Calculated properties

Formula	Space group	System	Functional	Volume per atom [Å³/atom]	measured
AlBP2	Pmn21, #31	+0.75% uniaxial strain along [100]	PET-OMat-S (machine-learned potential)	16	-
In4GaN5	R-3m	-	DFT (r2SCAN)	12	-
ordered Rb1.5K0.5S	P-4m2, #115	-	DFT (r2SCAN)	38	-
YHfAg4	Cmmm	-	PET-OMat-S (machine-learned potential)	20	-
Pb3SiGe4	Amm2, #38	-	AM05	29	-
FrAgCu2Se2 (francium silver copper selenide)	C2/m, #12	-1% biaxial strain in the (010) plane	r²SCAN+D3(BJ)	31	-
SrMg2Bi2 intermetallic	P-3m1, #164	-	PET-MAD-S 1.6 (machine-learned potential)	32	-
SbSeBr (antimony selenobromide)	P63mc, #186	-	SCAN+rVV10	30	-
Ti3SnO8 (titanium tin oxide)	C222, #21	-	DFT (LDA)	12	-
IrPtNiAl3 intermetallic	P4mm, #99	-	DFT (PBEsol)	13	-
HfZrAsP	R3m, #160	-	DFT (PBEsol)	19	-
rhombohedral perovskite LaCuO3	-	-2.4% uniaxial strain along [0001]	DFT (r2SCAN)	11	unstrained LaCuO3 (R-3c): volume = 11.54 Å³/atom (diffraction)
ScGa2Al2N5 (scandium gallium aluminum nitride)	R3m, #160	+1% biaxial strain in the (0001) plane	DFT (r2SCAN)	12	-
Fe2Pt3 intermetallic	I4/mmm, #139	-	DFT (PBEsol)	14	-
L12 NbRu3	-	-2.4% biaxial strain in the (111) plane	rMS-RPBEl	14	-
Cd2HgZnS3Se	Pm, #6	-	MACE-MPA-0 (machine-learned potential)	26	-